LC-ωPBE run on orthorhombic ordered Cd0.75Zn0.25O in Cmmm finished: computed width of the largest electronic gap close to E_F = 5.999 eV, computed highest occupied to lowest unoccupied eigenvalue gap = 5.999 eV; vs experiment: Cd0.75Zn0.25O (alloy, Fm-3m): optical gap 2.8 eV
HSE06 run on tetragonal Sc4Ge2O in I4/mmm, (100)-oriented surface, slab thickness = 4.1 Å finished: E_vac − E_F = 3.03 eV
HSE06 run on Ca2Pt3AlSi4 in C222, Pd substituting for Pt (4-fold site), 1 in 9 finished: substitution energy E_sub = 0.35 eV
TPSS run on tetragonal MgAg2TiS4 in I-4, substitutional P on the S site (P_S), on 1 of 16 sublattice sites finished: computed width of the largest electronic gap close to E_F = 0.897 eV, computed highest occupied to lowest unoccupied eigenvalue gap = 0.227 eV
PBEsol run on B19 MoRh, (001)-oriented surface, slab thickness = 9.6 Å finished: surface energy per unit area = 2.54 J m⁻²
r2SCAN run on HgSbAs in P3m1, (11-20) surface, 15.8 Å film finished: surface energy per unit area = 0.20 J m⁻²
LDA run on tetragonal K2NaScF6 in I4/m, (100)-oriented surface, slab thickness = 8.9 Å finished: IP = 7.03 eV
PBEsol run on rhombohedral KClF2 in R-3m, (11-20)-oriented surface, slab thickness = 10.8 Å finished: IP = 6.27 eV
WC run on tetragonal Rb2KTcO4 in I-4, (100)-oriented surface, slab thickness = 12.7 Å finished: IP = 2.46 eV
HSE06 run on AlSb in P42/mnm, (101) surface, 11.3 Å film finished: nearest-neighbor distance averaged over all atoms = 2.630 Å, z_max − z_min of the slab's atomic positions = 9.598 Å, minimum nearest-neighbour distance = 2.570 Å
PBEsol+DMFT run on triclinic CuClI in P-1 finished: highest long-lived on-site d-electron moment in the paramagnetic (PM) phase = 0.017 Bohr magnetons, maximum equal-time d-shell moment = 0.310 Bohr magnetons, m*/m_band = 1.004
vdW-DF-cx run on KCrO2 in P63/mmc (remark: not the ground state) finished: maximum local spin moment = 2.784 Bohr magnetons
MACE-MPA-0 (machine-learned potential) run on NaLiCO3 in P-62m, N substituting for O (5-fold site), 1 in 18 finished: substitution energy E_sub = 4.34 eV
LDA run on monoclinic NiSe4S2F2 in Cm finished: formation energy from the elements = -0.53 eV atom⁻¹
HSE06 run on tetragonal Ta2VC2Si in I4mm, neutral antisite Si on the Ta sublattice (Si_Ta) (5-fold site), supercell size: 30 atoms, reference: pure elements (remark: doubtful: it includes the strain energy of another functional's geometry) finished: E_f = 3.95 eV
PBEsol run on triclinic Zn4SnGeSi2As8 in P1 finished: density of states N(E) averaged over approximately E_F ± 0.4 eV = 0.119 states/eV per atom, mixing energy relative to Zn2GeSiAs4 and Zn2SnSiAs4 in the P1 structure = 10.16 meV atom⁻¹
HSE06 run on Sr2Ca2SbBiO in I4mm finished: unit-cell parameter a = 4.807 Å, unit-cell edge length c = 17.12 Å
PBEsol run on tetragonal thallium monosulfide in I4/mcm, (100)-oriented surface, slab thickness = 3.8 Å finished: IP = 5.45 eV
LDA run on tetragonal PdNiGe in P4/nmm, substitutional Bi on the Pd site (Bi_Pd), on 1 of 8 sublattice sites (remark: doubtful: it includes the strain energy of another functional's geometry) finished: substitution energy E_sub = 3.84 eV
PBEsol run on rhombohedral Zn6InGa8 in R-3 finished: minimum optical phonon frequency ω_min at the Γ point (imaginary modes negative) = 35.50 cm⁻¹
PET-MAD-S 1.6 (machine-learned potential) run on Y4RhNi in C2/c, (110) surface, 12.4 Å film finished: surface energy per unit area = 1.09 J m⁻²
HSE06 run on hexagonal Pd6Sb2P in P-62m, (10-10)-oriented surface, slab thickness = 18.0 Å finished: density of states N(E) averaged over approximately E_F ± 0.2 eV = 0.342 states/eV per atom
HSE06 run on orthorhombic LaPd2Ge in Pnma, substitutional Cd on the Pd site (Cd_Pd), on 1 of 16 sublattice sites (remark: doubtful: it includes the strain energy of another functional's geometry) finished: substitution energy E_sub = 1.65 eV
r2SCAN+SOC run on tetragonal Ta5Nb4Pd in P4/mmm finished: mean atomic volume = 17.7 Å³/atom
r2SCAN run on orthorhombic Sr2AgGa in Amm2, substitutional Ba on the Sr site (Ba_Sr) (next to 4 Ag and 3 Ga), on 1 of 12 sublattice sites finished: density of states N(E) averaged over approximately E_F ± 0.4 eV = 0.760 states/eV per atom
r2SCAN run on orthorhombic Na2PdS2 in Cmc2_1, substitutional Cd on the Na site (Cd_Na) (7-fold site), on 1 of 12 sublattice sites finished: unit-cell parameter a = 3.569 Å, b-axis lattice constant = 10.29 Å, average of the 7 shortest interatomic distances from the doping site = 2.832 Å, lattice volume change on a per-atom basis = -0.771 %
r2SCAN+D3(BJ) run on rhombohedral CsBiSTe in R3m, neutral S monovacancy (V_S), supercell size: 28 atoms, reference: pure elements finished: E_f = 2.74 eV
CAM-B3LYP run on monoclinic CsKZnSn in P2_1/m, substitutional Rb on the Cs site (Rb_Cs), on 1 of 8 sublattice sites (remark: doubtful) finished: computed width of the largest electronic gap close to E_F = 3.092 eV, computed highest occupied to lowest unoccupied eigenvalue gap = 3.092 eV
PET-OMat-S (machine-learned potential) run on cubic NpAl3 in Pm-3m, neutral B interstitial (B_i), in the aluminum-rich limit, using a cell of 32 atoms (remark: not the ground state) finished: E_f = 0.59 eV
PET-OMat-S (machine-learned potential) run on monoclinic Cd6ZnSe3Te4 in Cm finished: incompressibility = 39 GPa
rMS-RPBEl run on hexagonal TaIrRh in P6_3/mmc (remark: doubtful: it includes the strain energy of another functional's geometry) finished: formation energy from the elements = -0.55 eV atom⁻¹
HSE06 run on trigonal GeSi5C5Sn in P3, substitutional P on the Si site (P_Si) (site 1 of 3), on 1 of 15 sublattice sites finished: computed width of the largest electronic gap close to E_F = 2.467 eV, computed highest occupied to lowest unoccupied eigenvalue gap = 0.000 eV